First-principles data

## AlB2-type hafnium diboride (space group P6/mmm)
r2SCAN+D4 results
atomic volume: 9.8 Å³/atom
experiment: volume 9.90 Å³/atom (diffraction)

## Pb4(BO3)2(SO4) (space group P21/c)
r2SCAN+rVV10 results
atomic volume: 14.3 Å³/atom
experiment: volume 14.55 Å³/atom (294 K, diffraction)

## PbFCl-type lanthanum oxychloride
revPBE results
atomic volume: 20.6 Å³/atom
experiment: volume 19.46 Å³/atom (diffraction)

## rock-salt hafnium nitride
r2SCAN+D3 results
atomic volume: 11.5 Å³/atom
experiment: volume 11.53 Å³/atom (diffraction)

## SrMg3SiN4 (space group I41/a)
BLYP results
atomic volume: 13.0 Å³/atom
experiment: volume 12.40 Å³/atom (293 K, diffraction)

## hexagonal holmium manganite (space group P63cm)
HSEsol results
atomic volume: 11.9 Å³/atom
experiment: volume 12.43 Å³/atom (diffraction)

## β-brass (CuZn)
HSE06 hybrid DFT results
atomic volume: 13.0 Å³/atom
experiment: volume 12.77 Å³/atom (diffraction)

## dimolybdenum carbide (space group Pbcn)
optB86b-vdW results
atomic volume: 12.4 Å³/atom

## YbCd6 (space group I23)
revPBE+D3 results
atomic volume: 21.8 Å³/atom
experiment: volume 22.76 Å³/atom (diffraction)

## diamond (carbon)
r2SCAN, at 300 K with vibrations results
atomic volume: 5.7 Å³/atom
experiment: volume 5.67 Å³/atom (303 K, diffraction)

## Heusler Pd2ZrIn
HSE06+D3 results
atomic volume: 16.9 Å³/atom

## KY(TeO3)2 (space group Pnma)
vdW-DF2 results
atomic volume: 18.9 Å³/atom
experiment: volume 17.39 Å³/atom (298 K, diffraction)